## Pd2Ni (I4/mmm), spins ferromagnetic
DFT-r2SCAN results
heat of formation: -0.02 eV/atom

## Al₃SbAs₂ (No. 164), 33% unlike-species pairs, P3̄m1 ordering
TM results
average volume per atom: 19.3 A^3/atom

## Hf₂Ge (hafnium germanide) (No. 140), uniaxial strain ε = +0.5% along [001]
r²SCAN+SOC results
remark: doubtful
density of electronic states g(E) within roughly 0.2 eV on either side of the Fermi level: 0.365 states/eV per atom

## Rb₄BeAsP (No. 1)
r²SCAN+D3(BJ)-ATM results
remark: doubtful: it includes the strain energy of another functional's geometry
heat of formation: -0.51 eV/atom

## AlGa3O6 (R3), +3% biaxial strain in the (0001) plane, other dimensions held
DFT-r2SCAN results
mean nearest-neighbor separation: 1.949 angstrom
shortest bond length from Al to its first coordination sphere: 1.921 angstrom
distance from aluminum to the furthest atom in its first coordination sphere: 2.003 angstrom

## copper aluminum disulfide (No. 194)
DFT-PBEsol results
average volume per atom: 18.2 A^3/atom
experimental value: CuAlS2 (I-42d): volume 18.57 Å³/atom (diffraction)

## Ta₂PdNiSi₄ (tantalum palladium nickel silicide) (No. 6)
DFT-r2SCAN results
average volume per atom: 14.6 A^3/atom

## Lu₄SnSiS₂ (No. 119), constrained to the Y₄SnSiS₂ lattice
DFT-HSE06 results
calculated Eg: 0.00 eV

## NaAgGa₂Se₄ (sodium silver gallium selenide) (No. 121)
DFT-HSE06 results
calculated direct band gap: 1.489 eV

## FeCo₃ intermetallic (No. 139)
DFT-r2SCAN results
elastic constant C12: 181.4 GPa
elastic constant C13: 190.4 GPa
elastic constant C33: 232.9 GPa
elastic constant C44: 133.4 GPa
maximum local spin moment: 2.874 μ_B
ν (Hill average): 0.355

## Sr₄SnGeO₈ (No. 65)
DFT (LDA) results
remark: doubtful: it includes the strain energy of another functional's geometry
heat of formation: -2.78 eV/atom

## Mg₅HgS₄Te₂ (No. 156)
MS0 results
heat of formation: -1.10 eV/atom

## Co₃AuSn₆ intermetallic (No. 166)
vdW-DF-C09 results
remark: doubtful: it includes the strain energy of another functional's geometry
heat of formation: -0.01 eV/atom

## MgGeAs2 (I-42d), at 0.5 GPa
B1WC results
calculated Eg: 1.67 eV

## HfTaSnSe6 (Cm), at 4.5 GPa
HSE06+D3(BJ) results
density of electronic states g(E) within roughly 0.2 eV on either side of the Fermi level: 0.148 states/eV per atom

## ζ′-Au₅Sn, +4.5% [0001]/[11̄00] shear strain
revTPSS results
calculated Eg: 0.00 eV
experimental value: unstrained Au5Sn (R32): band gap 0 eV (a metal, no gap)

## Fe3B (Pnma), +2% biaxial strain in the (010) plane, other dimensions held
HISS results
density of electronic states g(E) within roughly 0.4 eV on either side of the Fermi level: 0.230 states/eV per atom
spin polarisation near the Fermi level: -12.56 %
maximum local spin moment: 3.026 μ_B

## Hf3TiS8, sheet
DFT-HSE06 results
calculated Eg: 1.58 eV

## ZrIr intermetallic (No. 123)
DFT-PBEsol results
density of electronic states g(E) within roughly 0.2 eV on either side of the Fermi level: 0.925 states/eV per atom
⟨vF⟩: 5.039 10⁵ m/s
Hill shear modulus: 49.83 GPa
modulus of elasticity (Hill average): 138.5 GPa
elastic constant C11: 251.4 GPa
elastic constant C12: 170.9 GPa

## rock-salt SnS (Fm-3m)
vdW-DF2 results
average volume per atom: 27.7 A^3/atom
experimental value: volume 24.39 Å³/atom (diffraction)

## C₆H₈N₈O₈ (No. 12), pressure: 6 GPa
HSE06+D3 results
distance from nitrogen to the furthest atom in its first coordination sphere: 1.397 angstrom
ΔV/V: -16.09 %

## La₂Zr₂SiO₉ (No. 12)
DFT-PBEsol results
average volume per atom: 13.6 A^3/atom

## C₄H₃F₂N (No. 61)
r²SCAN+D3(BJ) results
remark: doubtful
length of lattice vector c: 13.33 angstrom
shortest bond length from F to its first coordination sphere: 1.342 angstrom
distance from fluorine to the furthest atom in its first coordination sphere: 1.345 angstrom
experimental value: a = 5.551, b = 11.017, c = 13.597 Å (120 K, diffraction, on the paper's own axes)

## SnGe₃S₄ (No. 47)
DFT-r2SCAN results
average volume per atom: 20.8 A^3/atom